r2SCAN+rVV10 predicts that triclinic C1 Cl6 F2 Ti1 (P1̄) has a volume per atom of 23 Å^3/atom.
r2SCAN meta-GGA predicts that rhombohedral As1 Eu1 Yb1 (R3m) has a volume per atom of 34 Å^3/atom.
r2SCAN meta-GGA predicts that tetragonal Ag1 Cd2 Mg2 Pd3 (P4/mmm) has a volume per atom of 17 Å^3/atom.
r2SCAN+U+rVV10 gives monoclinic Cr1 F5 Sc1 (C2/c) a volume per atom of 13 Å^3/atom.
r2SCAN+rVV10 gives rhombohedral Au1 Br3 Tl2 (R3̄) a volume per atom of 29 Å^3/atom.
DFT (PBE) predicts that Ag3SrTa3O10 (Fmm2) has a volume per atom of 14 Å^3/atom.
r2SCAN meta-GGA predicts that C15 ScCo₂ has a volume per atom of 14 Å^3/atom. Experimentally, it has a volume of 13.63 Å³/atom (diffraction).
r2SCAN+U gives monoclinic Ca2 Ni1 O6 Te1 (P2₁/c) a volume per atom of 12 Å^3/atom.
r2SCAN meta-GGA predicts that monoclinic Cs1 Fe2 Na1 O4 (Pc) has a volume per atom of 17 Å^3/atom.
r2SCAN0 gives cubic Tl₂SiF₆ (thallium hexafluorosilicate) (Fm3̄m) a volume per atom of 17 Å^3/atom.
r2SCAN meta-GGA predicts that trigonal Br8 Li2 Ti3 (P3m1) has a volume per atom of 24 Å^3/atom.
DFT (PBE) predicts that tetragonal Cl1 Li2 N3 (P4₂/mmc) has a volume per atom of 19 Å^3/atom.
r2SCAN+U predicts that cubic Ag1 Cr1 F6 Ni1 (F4̄3m) has a volume per atom of 13 Å^3/atom.
r2SCAN meta-GGA predicts that Gd2MoO6 (Ccce) has a volume per atom of 13 Å^3/atom.
DFT (PBE) gives tetragonal Cs2 Cu2 Se4 Ti1 (P4₂/mcm) a volume per atom of 28 Å^3/atom. As measured, it has a volume of 27.08 Å³/atom (153 K, diffraction).
r2SCAN+rVV10 gives K2PtI4Br2 (I4/mmm) a volume per atom of 35 Å^3/atom.
r2SCAN+U predicts that tetragonal Cu1 F6 Mn1 Rb1 (I4̄m2) has a volume per atom of 15 Å^3/atom.
r2SCAN+rVV10 gives orthorhombic silicon diselenide (Ibam) a volume per atom of 28 Å^3/atom. In the lab, it shows a volume of 28.25 Å³/atom (diffraction).
DFT (PBE) predicts that Pr3O3I2Cl (C2/m) has a volume per atom of 29 Å^3/atom.
HSE06 hybrid DFT predicts that trigonal Cs3 Na1 O8 W2 (P3̄m1) has a volume per atom of 21 Å^3/atom.
r2SCAN+rVV10 gives tetragonal Pd1 Pt6 Th2 U1 (I4/mmm) a volume per atom of 19 Å^3/atom.
r2SCAN meta-GGA gives monoclinic Na1 Se2 Y1 (P2/m) a volume per atom of 25 Å^3/atom.
r2SCAN+rVV10 predicts that KAgPo (Pnma) has a volume per atom of 30 Å^3/atom.
r2SCAN meta-GGA predicts that monoclinic Ba1 Cu2 O3 (C2/c) has a volume per atom of 15 Å^3/atom.
optB86b-vdW gives tetragonal F5 I1 Pb2 Sn1 (P4mm) a volume per atom of 19 Å^3/atom.
r2SCAN+rVV10 predicts that monoclinic S1 Sb2 Te2 (Pm) has a volume per atom of 32 Å^3/atom.
r2SCAN+U gives triclinic I5 Mn4 Sb1 (P1̄) a volume per atom of 39 Å^3/atom.
r2SCAN+D4 gives monoclinic (C₂H₃N)₂(Br₂) (C2/m) a volume per atom of 14 Å^3/atom.
HSE06 hybrid DFT gives orthorhombic Li2 N2 Ti1 (Ibam) a volume per atom of 11 Å^3/atom.
DFT (PBE) gives tetragonal B1 Li1 Si2 (P4₂/ncm) a volume per atom of 13 Å^3/atom.
r2SCAN+U predicts that monoclinic Na7 Ni12 O36 Te6 (P2) has a volume per atom of 13 Å^3/atom.
r2SCAN+rVV10 predicts that PbHgO2 (R-3m) has a volume per atom of 20 Å^3/atom.